Computed values

1. rock salt zirconium carbide: DFT-PBEsol unit cell dimension a 4.672 Å, density 6.726 g cm⁻³, average nearest-neighbor distance 2.336 Å; vs measured: a = 4.698 Å (cubic), density 6.51 g/cm³
2. Co2Ni3Si10 [Immm]: DFT-r2SCAN unit cell dimension a 3.770 Å, b 5.339 Å, unit cell dimension c 18.87 Å, density 5.027 g cm⁻³, average nearest-neighbor distance 2.297 Å, shortest Co nearest-neighbour distance 2.283 Å
3. Au5Ag6In3 [P3m1]: DFT-PBEsol unit cell dimension a 2.991 Å, unit cell dimension c 32.52 Å, density 13.03 g cm⁻³, average nearest-neighbor distance 2.876 Å
4. orthorhombic Cr$_2$OSI$_2$ [#25], external pressure of 1 GPa: r2SCAN+rVV10 unit cell dimension a 3.545 Å, b 4.402 Å, unit cell dimension c 8.650 Å, density 4.993 g cm⁻³, average nearest-neighbor distance 2.359 Å, shortest Cr nearest-neighbour distance 2.154 Å
5. hexagonal ordered Sn$_{0.5}$Ge$_{0.5}$ [#186]: DFT-PBEsol unit cell dimension a 4.307 Å, unit cell dimension c 7.082 Å, density 5.585 g cm⁻³, average nearest-neighbor distance 2.640 Å
6. TiNbAl6 [Cmmm]: DFT-PBE unit cell dimension a 5.440 Å, b 8.644 Å, unit cell dimension c 5.440 Å, density 3.929 g cm⁻³, average nearest-neighbor distance 2.714 Å, shortest Nb nearest-neighbour distance 2.720 Å
7. elpasolite Rb$_2$KVF$_6$, uniaxially strained by -2.4% along [111]: DFT-PBEsol unit cell dimension a 8.832 Å, density 3.618 g cm⁻³, average nearest-neighbor distance 2.210 Å, shortest Rb nearest-neighbour distance 3.039 Å, maximum first-shell bond length around rubidium 3.171 Å, average transverse strain 0.969 %; vs measured: unstrained Rb2KVF6 (Fm-3m): a = 8.855 Å (diffraction); unstrained Rb2KVF6 (elpasolite, Fm-3m): density 3.59 g/cm³ (powder)
8. tetragonal TaMoCo$_6$ [#123]: DFT-PBE unit cell dimension a 3.615 Å, unit cell dimension c 7.233 Å, density 11.08 g cm⁻³, average nearest-neighbor distance 2.531 Å